CH3N5OZn (space group Pbcm); r²SCAN+rVV10; volume per atom 10 Å^3/atom; vs experiment: volume 9.96 Å³/atom (293 K, diffraction)
Sr2Cu (space group Pnma); r²SCAN+rVV10; volume per atom 38 Å^3/atom
(Y0.9Sc0.1)2Si2O7 (space group C2/m), random substitutional alloy; r2SCAN; volume per atom 13 Å^3/atom
Ti0.5V1.5AlC (space group P63/mmc), random alloy; r2SCAN; volume per atom 12 Å^3/atom
cubic SrVO3; r²SCAN+U; volume per atom 11 Å^3/atom; vs experiment: volume 11.33 Å³/atom (diffraction)
Al1 Sr1 (space group R-3m); r²SCAN+rVV10; volume per atom 37 Å^3/atom
SrZr0.5Hf0.5O3 (space group Pnma), random substitutional alloy; r2SCAN; volume per atom 14 Å^3/atom
ZnIn2SeTe3 (space group I-4), random alloy; r²SCAN+rVV10; volume per atom 32 Å^3/atom
InGaN (In content 11.7%) (space group P63mc), random substitutional alloy; r2SCAN; volume per atom 12 Å^3/atom
MgSi0.125Ge0.875N2 (space group Pna21), random substitutional alloy; r2SCAN; volume per atom 12 Å^3/atom
Bi1 Fe1 Ir1 O6 (space group P-31c); r2SCAN; volume per atom 12 Å^3/atom
NpBr2F (space group R3m); r²SCAN+rVV10; volume per atom 26 Å^3/atom